Computed values

Compound	Symmetry	System	experiment	Method	Remark	Result
YB<sub>2</sub>C<sub>2</sub>	Pbam, #55	-	-	GGA-PBE	-	cell volume per atom 11 Å3/atom
CoF<sub>3</sub>	I4<sub>1</sub>/amd, #141	-	CoF3 (R-3c): formation enthalpy -187 kcal/mol (single crystal, 298 K)	r²SCAN+U	-	ΔE<sub>f</sub> -2.1 eV/atom
TaRu<sub>3</sub>C	Pm-3m, #221	-	-	r²SCAN	-	net spin moment 0.0 μB per atom
MnUF<sub>6</sub>	R-3, #148	-	-	r²SCAN+rVV10	-	net spin moment 0.9 μB per atom
hexagonal perovskite CsVCl<sub>3</sub>	-	-	volume 26.79 Å³/atom (diffraction)	GGA-PBE	-	cell volume per atom 29 Å3/atom
Ba<sub>2</sub>HfSnO<sub>6</sub>	P4/mmm, #123	-	-	G₀W₀@r²SCAN	-	calculated minimum direct gap minus fundamental gap from G0W0, excluding exciton binding 0.06 eV
NaMnSbO<sub>4</sub>	Imma, #74	-	-	r²SCAN+U	-	maximum magnetic moment on an individual atom 4.05 μ_B; saturation magnetisation μ_0M_s 0.00 T; magnetic energy difference ΔE = E<sub>other</sub> − E<sub>FM</sub> (lowest-energy other order) -14 meV per magnetic atom
A15 Mo<sub>3</sub>Si	Pm-3n, #223	-	-	GGA-PBE	-	incompressibility 250 GPa
NaLiBe2As2	P-3m1	-	-	r²SCAN	-	density 3.21 g/cm^3; ΔE vs. competing phases 13 meV/atom; cohesive energy 3.21 eV/atom
TlRu(PO<sub>4</sub>)<sub>2</sub>	R-3, #148	-	-	r²SCAN	-	cell volume per atom 14 Å3/atom
LiTlO<sub>2</sub>	I4<sub>1</sub>/amd, #141	-	-	a search for the first decomposition (r²SCAN), in part estimated by learned potentials	-	relative mass loss Δm/m<sub>0</sub> for the first O<sub>2</sub> release step 3.9 %
FePd	P4/nmm, #129	-	Fe0.5Pd0.5 (alloy, Fm-3m): saturation moment per atom 1.586 μB	r²SCAN	-	net spin moment 1.7 μB per atom
KMg(CO3)(HCO3)·H2O	P21/c	-	-	PBE0	-	ΔE<sub>f</sub> -1.6 eV/atom
LuZn<sub>3</sub>N<sub>3</sub>	P6<sub>3</sub>/mmc, #194	-	-	HSE	-	net spin moment 0.0 μB per atom
CaCdSiS<sub>4</sub>	I-4, #82	-	-	HSE	-	calculated E<sub>g</sub>^dir 4.43 eV
Sm<sub>2</sub>RhAg	Fm-3m, #225	-	-	GGA-PBE	4f moments left out	net spin moment 0.0 μB per atom
KPdI<sub>3</sub>	P2/m, #10	-	-	r²SCAN	-	cell volume per atom 44 Å3/atom
NbB3	R-3m	-	-	r²SCAN	-	cell volume per atom 10 Å3/atom
Hf3Sn2S8	R-3m	-	-	GGA-PBE	-	density 4.98 g/cm^3; ΔE vs. competing phases 19 meV/atom; cohesive energy 5.07 eV/atom
Cs2CaTe2	Cmc21	-	-	GGA-PBE	-	cell volume per atom 51 Å3/atom
scheelite-type KReO<sub>4</sub>	-	-	volume 16.92 Å³/atom (diffraction)	r²SCAN	-	cell volume per atom 17 Å3/atom
Ra<sub>4</sub>Pa<sub>2</sub>O<sub>9</sub>	P2<sub>1</sub>/c, #14	nonmagnetic calculation	-	r²SCAN	-	calculated energy gap 3.5 eV
CsMnScSe<sub>3</sub>	Cmcm, #63	-	-	r²SCAN+rVV10	-	ΔE<sub>f</sub> -1.6 eV/atom
Mn<sub>2</sub>GeO<sub>4</sub>	I-4, #82	-	-	r²SCAN+U	-	ΔE<sub>f</sub> -1.9 eV/atom